When gadolinium pyrosilicate (Gd2Si2O7) (No. 14) is calculated with a calculation of Ce³⁺'s light (r2SCAN+U ΔSCF and a learned potential's force constants), the width of each of the two Ce³⁺ emission bands at 300 K is 326 meV.

We ran r2SCAN+rVV10 on NaLiMgGeSe4 (No. 82) and found that its net spin moment is 0.00 Bohr magnetons per atom.

We ran RPBE on an UPt6Pb(100) slab (No. 123) and found that its Ead of H using RPBE is -0.30 eV, its Ead of S using RPBE is -1.17 eV and its RPBE adsorption energy difference E_ads(H) − E_ads(S) is 0.88 eV.

When Cs2NiAlMo4O16 (No. 2) is calculated with r2SCAN+U, the heat of formation is -2.07 eV/atom.

We ran DFT (r2SCAN) on the neutral N vacancy in dimolybdenum nitride (Mo2N) (No. 12) and found that its vacancy-induced Δμ_tot is 0.00 μ_B.

When an YNiSn3(110) slab (No. 65) is calculated with RPBE, the Ead of H using RPBE is -0.06 eV, the ΔE_ads(CH3) at the RPBE level is 0.72 eV and the E_ads(H) − E_ads(CH3) (RPBE) is -0.78 eV.

When Ca2Sn5Te8 (No. 123) is calculated with r2SCAN+rVV10, the heat of formation is -0.63 eV/atom.

When BaTm2Te4 (No. 62) is calculated with r2SCAN+rVV10, the compression modulus is 46 GPa.

When T2-MgAl2C2 (No. 164) is calculated with HSE06+D3, the V/N is 10.9 A^3/atom. When it is measured, the volume is 11.49 Å³/atom (298 K, diffraction).

We ran DFT (r2SCAN) on Sc6Ti20WC26 (No. 225) and found that its compression modulus is 232 GPa.

When CdS (P4/nmm) is calculated with hybrid DFT (HSE06), the calculated band gap Eg is 2.03 eV. Experiment gives CdS (wurtzite, P63mc) a band gap of 2.5 eV.

We ran hybrid DFT (HSE06) on Cu4Hf3S8 (P4332) and found that its calculated minimum vertical gap between the valence and conduction bands is 0.55 eV.

When IrIn31Sb32 (No. 8) is calculated with r2SCAN+rVV10, the decomposition energy ΔEd (compound minus competing phases) is 38 meV per atom and the total DOS at the Fermi energy is 0.08 per eV per atom.

We ran DFT (r2SCAN) on Sr4HgAs2S2 (I4/mmm) and found that its theoretical density is 4.60 g/cm^3, its decomposition energy ΔEd (compound minus competing phases) is 49 meV per atom and its E_coh per atom is 3.77 eV/atom.

When KNaAg4V2O8 (No. 2) is calculated with r2SCAN+rVV10, the me* is 1.34 m_e.

We ran r2SCAN+rVV10 on As7Cl3 (No. 147) and found that its elastic modulus (E) is 31 GPa.

When Sr4Zr2TiO8Se2 (Pc) is calculated with hybrid DFT (HSE06), the calculated minimum vertical gap between the valence and conduction bands is 2.74 eV and the calculated band gap with SOC is 2.58 eV.

When a BeGaSiN3(130) slab (No. 21) is calculated with DFT (r2SCAN), the E_surf is 2.58 J/m².

We ran DFT (r2SCAN) on Ba3PtTe2 (No. 70) and found that its theoretical density is 5.95 g/cm^3, its decomposition energy ΔEd (compound minus competing phases) is 84 meV per atom and its E_coh per atom is 4.35 eV/atom.

We ran r2SCAN+rVV10 on InGaTe2 (No. 186) and found that its net spin moment is 0.00 Bohr magnetons per atom.

We ran r2SCAN+rVV10 on Cs2PtGe3 (No. 189) and found that its calculated band gap Eg is 0.00 eV.

We ran DD-r2SCANH on Be2BPN4 (No. 82) and found that its calculated band gap Eg is 6.05 eV.

When a NaLiS(001) slab (No. 62) is calculated with DFT (r2SCAN), the E_surf is 0.54 J/m².

We ran DFT (r2SCAN) on Mo5OsSi12 (C2/m) and found that its net spin moment is 0.00 Bohr magnetons per atom.

We ran r2SCAN+rVV10 on PbAu7TcSb7F48 (P-1) (remark: the magnetic order is undecided) and found that its largest atomic magnetic moment is 1.67 μ_B, its net magnetization is 0.04 T and its FM stabilisation energy against the most favourable competing order is 0.0 meV per magnetic atom.

We ran r2SCAN+U, without spin-orbit coupling, over all directions on Mg35Mn4GeO40 (No. 8) and found that its me* is 15.63 m_e.

When MgHg4S5 (No. 82) is calculated with DD-RSH-CAM with spin-orbit coupling, the calculated band gap Eg is 1.44 eV.

When Hf7TaC8 (No. 225) is calculated with DFT (r2SCAN), the V/N is 12.3 A^3/atom.

When Cd31TcTe24Se8 (No. 35) is calculated with r2SCAN+rVV10, the theoretical density is 5.74 g/cm^3, the decomposition energy ΔEd (compound minus competing phases) is 42 meV per atom, the E_coh per atom is 2.54 eV/atom and the total DOS at the Fermi energy is 0.00 per eV per atom.

When NbWSi (No. 189) is calculated with DFT (r2SCAN), the heat of formation is -0.47 eV/atom.

We ran DFT (r2SCAN) on Fe5B2As (No. 140) and found that its V/N is 10.3 A^3/atom.

When 2H-WSeS (P63mc) is calculated with HSE06 with spin-orbit coupling, the difference between the direct and fundamental band gaps (HSE06+SOC) is 0.50 eV and the HSE06 band gap reduction due to spin-orbit coupling is 0.09 eV.